Computed values

compound & space group & functional & bulk modulus B [GPa] & experiment \\
\hline
trigonal ScAl2Ge2 (scandium aluminum germanide) & P-3m1 & DFT-r2SCAN & 81 & - \\
triclinic Ge15TaTe8Se8 & P1 & DFT-r2SCAN & 32 & - \\
monoclinic YAlSe3 (yttrium aluminum selenide) & Pm & DFT-r2SCAN & 31 & - \\
CdZn2S3 & Cc & r2SCAN+rVV10 & 74 & - \\
rhombohedral Fe4AlSi3 (iron aluminum silicide) & R3 & DFT-r2SCAN & 179 & - \\
rhombohedral Tl-Bi compound Tl4Bi & R-3m & DFT-r2SCAN & 34 & - \\
GdB2O4(OH) & P21 & DFT-r2SCAN & 114 & - \\
D022 HfGa3 & I4/mmm & DFT-r2SCAN & 114 & - \\
Ag2CuSbS4 & I-42m & r2SCAN+rVV10 & 65 & - \\
cubic Ac-Ir compound AcIr2 & Fd-3m & DFT-r2SCAN & 172 & - \\
cubic Cu-Ag compound Cu7Ag & Fm-3m & DFT-r2SCAN & 152 & - \\
Ba2AlTe4 & P21/m & r2SCAN+rVV10 & 30 & - \\
Nb5Al3C & P63/mcm & DFT-r2SCAN & 176 & - \\
tetragonal CaCu4P2 (calcium copper phosphide) & P4_2/mnm & r2SCAN+rVV10 & 120 & - \\
orthorhombic Y4CN & Imma & r2SCAN+rVV10 & 80 & - \\
orthorhombic Ti8CN3 & Cmmm & DFT-r2SCAN & 211 & - \\
cubic La-Eu-Mg compound LaEuMg4 & F-43m & r2SCAN+rVV10 & 34 & - \\
tetragonal Mg2HgZn2Se5 (magnesium mercury zinc selenide) & I-4m2 & DFT-r2SCAN & 55 & - \\
rhombohedral Ir-Pt compound IrPt & R-3m & DFT-r2SCAN & 325 & Ir0.5Pt0.5 (fcc solid solution, Fm-3m): bulk modulus 321 GPa (300 K, synchrotron XRD in diamond anvil cell) \\
trigonal Co2ZnGe2 (cobalt zinc germanide) & P-3m1 & DFT-r2SCAN & 161 & - \\
orthorhombic Sm-Ru-Ga compound Sm3RuGa3 & Cmcm & r2SCAN+rVV10 & 81 & - \\
W3B2 & P4/mbm & DFT (LDA) & 365 & - \\
Ta5Ni & C2/m & DFT-r2SCAN & 207 & - \\
tetragonal GdNiGa3Ge (gadolinium nickel gallium germanide) & I4mm & DFT-r2SCAN & 91 & - \\
tetragonal Nb5Si4 (niobium silicide) & P4_12_12 & DFT-r2SCAN & 195 & - \\
cubic Y3AlN (yttrium aluminum nitride) & Pm-3m & DFT-r2SCAN & 93 & - \\
cubic Sr-Bi compound SrBi3 & Pm-3m & DFT-PBEsol & 48 & - \\
monoclinic Sr3Ge2As4 & C2/c & DFT-r2SCAN & 44 & - \\
orthorhombic UPt2Si (uranium platinum silicide) & Cmcm & DFT-r2SCAN & 174 & - \\
tetragonal BiSc2O2 (bismuth scandium oxide) & I4/mmm & DFT-r2SCAN & 86 & - \\
BaCuSn2 & Cmcm & DFT-r2SCAN & 50 & - \\
rhombohedral ZnMnSn2O6 (zinc manganese tin oxide) & R3 & DFT-r2SCAN & 163 & - \\